Calculated properties

With DFT-r2SCAN, we obtain for Ti4Sc2C3 in C2/m (same cell size and shape as Zr4Sc2C3) a N(E) within ~0.2 eV of EF of 0.729 states/eV per atom.
Calculations on Sn5C in P3m1 with DFT (LDA) yield a softest optical mode frequency at q = 0 (negative if unstable) of 33.43 cm^-1.
Calculations on Ga2In2AsSbP2 in Pm with DFT-HSE06 yield a softest optical mode frequency at q = 0 (negative if unstable) of 49.95 cm^-1.
With DFT-PBEsol, we obtain for Hf3PtZn2 in P-3m1 (remark: without LO-TO splitting) a top zone-centre optical mode of 198 cm^-1.
Calculations on Al2CTe in I-42d with DFT-PBEsol yield a directionally averaged hole effective mass (harmonic mean) of 0.407 m0, a VRH shear modulus G of 52.36 GPa, a Hill-averaged Young's modulus of 132.5 GPa, an elastic stiffness constant C11 of 152.3 GPa and an elastic stiffness constant C12 of 55.37 GPa.
With DFT-r2SCAN, we obtain for Zn2LiNaI6 in Cm an average volume per atom of 35.5 A^3/atom.
Calculations on InAgMg2Se4 in Cm with DFT-PBEsol yield an average volume per atom of 26.6 A^3/atom.
Calculations on BeZn3S4 in I-42m with DFT-r2SCAN yield a softest optical mode frequency at q = 0 (negative if unstable) of 104.7 cm^-1, a lattice thermal conductivity at 300 K, averaged over x, y and z of 18.55 W/(m·K), an in-plane (⊥ c) lattice thermal conductivity at 300 K of 18.57 W/(m·K), a κL along the c axis at 300 K of 18.53 W/(m·K) and a lattice thermal conductivity (κxx + κyy + κzz)/3 at 300 K with one isotope per element of 19.82 W/(m·K).
Calculations on hafnium(IV) nitride in Fd-3m with evGW@r2SCAN yield a calculated energy band gap of 1.66 eV. As measured, Hf3N4 (I-43d) has a band gap of 1.8 eV (at an unstated temperature, by x-ray absorption and emission).
Calculations on ordered Sn0.5Ge0.2Si0.3 in R3m with DFT-r2SCAN yield a θD^el of 274.1 K.
With DFT-PBEsol, we obtain for Hf2PbBaO6 in Imm2 a one-third of the trace of the high-frequency dielectric tensor of 5.386 and a static refractive index n(0) averaged over directions of 2.321.
With B3PW91, we obtain for gold monosulfide in C2/m a calculated direct gap Eg,dir of 2.686 eV.
Calculations on calcite-type magnesium carbonate (P = 15 GPa) with DFT-r2SCAN yield an incompressibility of 188 GPa. In experiments on MgCO3 (magnesite, R-3c), the bulk modulus is 117 GPa (single crystal, high-pressure single-crystal XRD).
With vdW-DF3-opt2, we obtain for Zr2SSeTe2 in P3m1 ([11-20] axis strained by +1%, remaining dimensions unchanged) a N(E) within ~0.2 eV of EF of 0.246 states/eV per atom, an E(ε) − E(0) of 0.654 meV/atom and a uniaxial stress σ (positive in tension) of 0.869 GPa.
Calculations on Zn3Be3Te4Se2 in P1 with DFT-r2SCAN yield a ρ_calc of 5.224 g/cc, an average nearest-neighbour interatomic distance of 2.387 Å, a lattice parameter a of 7.018 Å, a b lattice parameter of 7.021 Å, a length of lattice vector c of 7.036 Å and a mean separation ⟨d⟩ between tellurium and its 4 closest neighbors of 2.545 Å.
With DFT-HSE06, we obtain for MoTiW2Te8 in P-6m2 (remark: doubtful: it includes the strain energy of another functional's geometry) an enthalpy of formation of -0.31 eV atom⁻¹.
With WC, we obtain for BaCuTe2 in I-4m2 a softest optical mode frequency at q = 0 (negative if unstable) of 33.77 cm^-1.
With DFT-HSE06, we obtain for PbBa2F6 in Immm a calculated direct gap Eg,dir of 6.772 eV.
Calculations on HgIn4SeTe2 in P2/m (P = 2 GPa) with HSEsol yield a calculated energy band gap of 0.00 eV.
Calculations on ZrHfSe2Te2 in Cm (biaxially strained by +1.5% in the (100) plane) with optB88-vdW yield a calculated energy band gap of 0.00 eV.
Calculations on Al3Fe2Mn in P4/mmm with SOGGA (remark: without LO-TO splitting) yield a top zone-centre optical mode of 363 cm^-1.
Calculations on SnSi2Ge3N8 in Pm with r2SCAN+D3(BJ)-ATM (remark: doubtful: it includes the strain energy of another functional's geometry) yield a SnSi5N8–SnGe5N8 mixing energy (Pm endmembers as reference) of -2.720 meV/atom.
Calculations on ScInBiO2 in I4mm (+2.4% biaxial strain in the (001) plane) with rMS-RPBEl yield a N(E) within ~0.2 eV of EF of 0.232 states/eV per atom, an E(ε) − E(0) of 10.31 meV/atom and a mean in-plane stress σ∥ (positive = tensile) of 3.854 GPa.
Calculations on magnesium orthosilicate in P-3m1 (-1.2% uniaxial strain parallel to [1-100]) with SevenNet-l3i5 (machine-learned potential) yield an average volume per atom of 10.7 A^3/atom. Measurements on unstrained Mg2SiO4 (Pnma) find a volume of 10.31 Å³/atom (77 K, diffraction).
Calculations on In2ScGaN4 in Cm with DFT-r2SCAN yield a low-frequency dielectric constant of 58.8.
Calculations on SrBaRaSe3 in C2/m with r2SCAN+SOC (remark: doubtful: it includes the strain energy of another functional's geometry) yield an enthalpy of formation of -2.32 eV atom⁻¹.
Calculations on ordered Ta0.2Nb0.8N in P-6m2 with DFT-HSE06 yield a calculated energy band gap of 0.00 eV.
With DFT-PBEsol, we obtain for Pd3Sr2 in Immm a softest optical mode frequency at q = 0 (negative if unstable) of 77.36 cm^-1.
With PET-OMAD-S (machine-learned potential), we obtain for MgCd4Se5 in R3m (-2.4% biaxial strain in the (0001) plane) an E(ε) − E(0) of 8.030 meV/atom and a mean in-plane stress σ∥ (positive = tensile) of -1.973 GPa.
With DFT-PBEsol, we obtain for Ni4PdSc in F-43m (+1.5% uniaxial strain parallel to [110]) an average volume per atom of 12.5 A^3/atom.
Calculations on Bi5SbWO12 in P1 with DFT-PBEsol yield an enthalpy of formation of -1.50 eV atom⁻¹.
Calculations on PbSn2Te3 in P6322 with DFT-HSE06 yield a calculated energy band gap of 0.00 eV.